Computed values

When Os<sub>3</sub>Ti<sub>2</sub>P<sub>2</sub> (R3m, rhombohedral) is calculated with r²SCAN, the formation energy is -0.50 eV/atom.

When SbAsO<sub>4</sub> (I4<sub>1</sub>/a, tetragonal) is calculated with PBEsol, the computed smallest direct gap is 2.387 eV.

When Sn<sub>2</sub>In<sub>7</sub> (P-31m, trigonal) (-0.8% (11-20) biaxial strain) is calculated with OFR2 (remark: doubtful), the density of states within about 0.2 eV of the Fermi level is 0.450 states/eV per atom.

We ran vdW-DF2 on elemental selenium (P3<sub>1</sub>21, trigonal) (+1.5% shear deformation between [11-20] and [0001]) and found that its energy relative to the unstrained cell is 0.376 meV/atom and its shear stress is 0.252 GPa.

We ran r2SCAN-L on Ta3WN4 (P-6m2) and found that its density of states within about 0.2 eV of the Fermi level is 0.301 states/eV per atom.

We ran SOGGA on Ba2OsBiO6 (R-3) (-1.5% uniaxial strain along [1-100]) (remark: not the ground state) and found that its net magnetic moment is 0.30 μB/atom.

When Al<sub>2</sub>PtTi (P4/mmm, tetragonal) (lattice fixed to that of TiNiAl<sub>2</sub>) is calculated with PBEsol, the phonon-limited resistivity at 300 K is 17.2 μΩ cm.

We ran HSE12s on Au<sub>3</sub>VY<sub>2</sub> (R-3m, rhombohedral) and found that its volume is 21.2 Å³/atom.

We ran r²SCAN on Ca2Ir2GaSi (P4mm) and found that its volume is 20.4 Å³/atom.

When MgZnO2 (P-4m2) (at 5 GPa) is calculated with rigid-ion Morse (force field), the volume is 11.5 Å³/atom.

When AlTa<sub>2</sub> (P6<sub>3</sub>/mmc, hexagonal) is calculated with vdW-DF3-opt2, the density of states within about 0.2 eV of the Fermi level is 0.663 states/eV per atom.

We ran LDA on Sb<sub>2</sub>Se<sub>2</sub>Te (R-3m, rhombohedral) (-2% uniaxial deformation along [11-20]) and found that its volume is 27.1 Å³/atom. Experimentally, unstrained Sb2Se2Te (R3m) has a volume of 28.79 Å³/atom (diffraction).

We ran PBEsol on SnMgLi<sub>2</sub>Te<sub>4</sub> (P2/m, monoclinic) and found that its computed band gap is 0.00 eV.

When ZrAs2O6F2 (P-3m1) (at 4 GPa) is calculated with rVV10, the lowest optical phonon at the zone centre (negative if imaginary) is 62.07 cm⁻¹.

We ran PBEsol on Pt4GeSi (P4/mmm) and found that its bulk modulus is 213 GPa.

When AlCrSe<sub>3</sub> (Cmc2<sub>1</sub>, orthorhombic) is calculated with PBEsol+DMFT, the largest lasting moment of a d shell in the paramagnet is 3.258 μB and the largest instantaneous moment of a d shell is 3.453 μB.

We ran TM on InCuNi (F-43m, cubic) and found that its density of states within about 0.2 eV of the Fermi level is 0.524 states/eV per atom and its mean Fermi velocity is 7.293 10⁵ m/s.

When tetrafluorosilane (I-43m, cubic) (at 6 GPa) is calculated with LDA, the computed smallest direct gap is 8.434 eV.

We ran HSE12s on NiAs-type aluminium phosphide (at 8 GPa) and found that its volume is 14.9 Å³/atom.

When Ru<sub>2</sub>Gd (Fd-3m, cubic) (lattice fixed to that of GdFe<sub>2</sub>) is calculated with r²SCAN, the density of states within about 0.2 eV of the Fermi level is 0.947 states/eV per atom, the spin polarisation near the Fermi level is -20.82 % and the largest spin moment on one atom is 7.122 μB.

We ran r²SCAN on In<sub>2</sub>PAs (R-3m, rhombohedral) and found that its mean electron effective mass is 0.06 m_e.

When CuAuRb<sub>2</sub>Se<sub>2</sub> (C2/m, monoclinic) ([100] axis strained by +2%, remaining dimensions unchanged) is calculated with WC, the computed band gap is 1.33 eV.

When Ga<sub>2</sub>Ag<sub>2</sub>Ba (I4/mmm, tetragonal) is calculated with r²SCAN (remark: without LO-TO splitting), the highest zone-center phonon frequency is 181 cm-1.

We ran r²SCAN on PdZr<sub>8</sub> (I4/mmm, tetragonal) and found that its bulk modulus is 99 GPa.

We ran HSE12s on AgIn2PSe2 (I-4m2) and found that its computed band gap is 0.97 eV.

We ran PBEsol on Pd3Cd (R-3m) and found that its density of states within about 0.4 eV of the Fermi level is 0.856 states/eV per atom and its highest zone-centre vibration of the computed cell is 209.4 cm⁻¹.

When Hf2N2Se (Immm) is calculated with PET-MAD-S 1.6 (machine-learned potential), the shear modulus (Hill average) is 63.14 GPa, the Young's modulus (Hill average) is 162.3 GPa, the Poisson's ratio (Hill average) is 0.285, the longitudinal speed of sound in a polycrystal is 4.884 km/s, the transverse speed of sound in a polycrystal is 2.678 km/s and the elastic Debye temperature is 342.4 K.

We ran PBEsol on Zn<sub>3</sub>Pb<sub>3</sub>SeTe<sub>5</sub> (P3m1, trigonal) (at 1.5 GPa) and found that its volume is 32.5 Å³/atom.

When Tl<sub>3</sub>TeCl (C2/m, monoclinic) is calculated with r2SCAN+rVV10 (remark: without LO-TO splitting), the highest zone-center phonon frequency is 136 cm-1.

We ran PBEsol on ZrCd<sub>3</sub> (P4/mmm, tetragonal) and found that its resistivity times mean free path, ρλ (in the basal plane) is 10.60 10⁻¹⁶ Ω m².

We ran PBEsol on NbScP<sub>2</sub> (R3m, rhombohedral) and found that its lowest optical phonon at the zone centre (negative if imaginary) is 208.0 cm⁻¹.

When AuPt2Zn (P4/mmm) is calculated with r²SCAN, the volume is 15.4 Å³/atom.